Computed values

anatase-type SnO2 (I41/amd) was studied in vdW-DF-cx, where its computed energy band gap equals 1.06 eV. When SnO2 (P42/mnm) is measured, the band gap is 3.47 eV (298 K).
Within PBE0@PBE, tetragonal barium dioxide is found to have a computed energy band gap of 4.66 eV.
Cd2CaP2 (P-3m1, trigonal) was studied in DFT-PBE, where its computed energy band gap equals 0.96 eV. When Cd2CaP2 (P-3m1) is measured, the band gap is 1.58 eV (powder, photoluminescence).
LiBaAs (P-6m2) (at 1 GPa) was studied in DFT-PBEsol, where its computed energy band gap equals 0.48 eV.
Within LDA (VWN), thallium indium sulfide-III (P63/mmc, hexagonal) (remark: doubtful: the gap is so narrow that the bands may be crossed or inverted) is found to have a computed energy band gap of 0.07 eV. In experiments on TlInS2 (layered, C2/c), the band gap is 2.28 eV (fundamental absorption edge).
Within DFT-PBE, NbVC2 (P-6m2) is found to have a computed energy band gap of 0.00 eV.
rock-salt lithium chloride (Fm-3m, cubic) was studied in rSCAN, where its computed energy band gap equals 7.20 eV. Measurements on it find a band gap of 9.4 eV (NaCl structure).
Within GW (G0W0@PBE), sphalerite (zinc monosulfide) (-0.8% biaxial strain in the (001) plane) is found to have a computed energy band gap of 3.39 eV. Experimentally, unstrained ZnS (zinc blende, F-43m) has a band gap of 3.68 eV (direct, bulk).
sphalerite-type cadmium(II) telluride (+1% biaxial strain in the (001) plane) was studied in PW91, where its computed energy band gap equals 0.63 eV. In experiments on unstrained CdTe (zincblende, F-43m), the band gap is 1.43 eV (298 K).
MgAgAs-type PtTiGe was studied in DFT-HSE06, where its computed energy band gap equals 1.70 eV.
Within DFT-PBEsol, hawleyite (cadmium monosulfide) is found to have a computed energy band gap of 0.97 eV. Experimentally, it has a band gap of 2.42 eV (sphalerite, 298 K).
NbTa2B6 (R-3m, rhombohedral) was studied in WC, where its computed energy band gap equals 0.00 eV.